Simulation summary

YScNb3C4 in Cm, +1.2% biaxial strain in the (001) plane / PBEsol / density of states N(E) averaged over approximately E_F ± 0.2 eV: 0.366 states/eV per atom / strain-induced change in total energy: 5.284 meV/atom / average in-plane stress (σ_xx + σ_yy)/2 (tensile > 0): 5.199 GPa
monoclinic HfNb3Si2Ge2 in Pm, monoclinic / rev-vdW-DF2 / formation enthalpy: -0.46 eV atom⁻¹
tetragonal Sc4AlN5 in I4/m, tetragonal / r2SCAN (remark: doubtful) / electron effective mass: 0.30 m_0
orthorhombic PdPt2AgO6 in Cmmm, orthorhombic / PBEsol+DMFT / largest long-lived d-shell local moment in the paramagnetic state: 0.006 Bohr magnetons / maximum equal-time d-shell moment: 0.843 Bohr magnetons / ratio of the quasiparticle effective mass to the band mass: 1.000
monoclinic Ag2ZnSnS3Te in Cm, monoclinic, +4.5% shear deformation between [100] and [010] / MN15 / calculated VBM–CBM gap: 2.31 eV
Sc2Si3 in Immm, on the lattice of Sc2Ge3 / r2SCAN / mean NN distance: 2.673 angstrom / avg. 1NN shell distance (Si site): 2.796 angstrom
Cd5Zn2Se2Te5 in R3m, +1.6% uniaxial strain along [0001] / Stillinger-Weber (force field) / average volume per atom: 30.6 Å³/atom
tetragonal Zn3Se2Te in I-4m2, tetragonal, uniaxial [100] strain of +1% / HSE06 / cell length c: 17.38 angstrom / density: 5.314 g cm⁻³ / mean NN distance: 2.513 angstrom / smallest first-neighbour distance of selenium: 2.488 angstrom / longest Se–neighbour distance in the first coordination sphere: 2.499 angstrom / average strain perpendicular to the loading direction: -0.308 %
trigonal Re2Se3Te in P3m1, trigonal / r2SCAN+rVV10 / average volume per atom: 22.0 Å³/atom
CsBiSSe in R3m, -0.8% biaxial strain in the (0001) plane / PBEsol / average volume per atom: 31.0 Å³/atom
triple perovskite barium nickel niobate, uniaxial [11-20] strain of -1.5% / PBEsol / net magnetic moment μ: 0.13 μB per atom; vs experiment: unstrained Ba3NiNb2O9 (P-3m1): saturation moment per atom = 0.1467 μB (polycrystal, in a saturating field, 1.4 K, high-field DC magnetization)
monoclinic LiCrS2 in C2/m, monoclinic / HSE06 / net magnetic moment μ: 0.00 μB per atom
monoclinic MoTlOCl4 in C2, monoclinic, uniaxial [001] strain of +1% / r2SCAN50 / net magnetic moment μ: 0.14 μB per atom
tetragonal PdAu6Ga in I4/mmm, tetragonal / HISS+SOC / average volume per atom: 16.7 Å³/atom
Ag2HgSnS4 in Ama2 / r2SCAN / calculated VBM–CBM gap: 0.00 eV; vs experiment: Ag2HgSnS4 (orthorhombic): band gap = 1.45 eV (77 K)
monoclinic C6I2N4S2 in P21/c, monoclinic, pressurized to 6 GPa / HSE06+D3 / calculated minimum direct energy gap: 1.121 eV
MoCo3Si5 in I-4m2 / PET-OMat-S (machine-learned potential) / bulk modulus: 166 GPa
body-centered cubic silver phosphate, uniaxial [001] strain of +1.6% / r2SCAN / onset energy of strong light absorption (abs. coeff. 10/μm): 4.108 eV / reflectivity at 589 nm: 12.56 % / refractive index at a wavelength of 589 nm: 2.096 / imaginary part of the refractive index at 589 nm: 0.058 / refractive index at a wavelength of 193 nm: 2.016 / imaginary part of the refractive index at 193 nm: 0.955; vs experiment: unstrained Ag3PO4 (cubic H2_1, P-43n): refractive index = 1.975 (at 589 nm)
orthorhombic Cu2CrSiSe4 in Pmn21, orthorhombic, (100)-plane biaxial strain: +1.2% / HSE06 / largest local magnetic moment (spin contribution): 3.697 Bohr magnetons
trigonal Ge3Si2C in P3m1, trigonal, pressurized to 4 GPa / WC / density of states N(E) averaged over approximately E_F ± 0.4 eV: 0.135 states/eV per atom
CoNiAl2 in Pmma, +2% biaxial strain in the (010) plane, other dimensions held / r2SCAN / mean NN distance: 2.481 angstrom / smallest first-neighbour distance of cobalt: 2.472 angstrom / longest Co–neighbour distance in the first coordination sphere: 2.494 angstrom
Si in C2/m / rMS-RPBEl / calculated VBM–CBM gap: 0.56 eV; vs experiment: Si (diamond cubic, Fd-3m): band gap = 1.1 eV
Ni2InSn3 in P42/mcm / PBEsol / bulk modulus: 95 GPa
rhombohedral Na2ZnMnCl6 in R3, rhombohedral / PET-OMat-S (machine-learned potential) / average volume per atom: 22.9 Å³/atom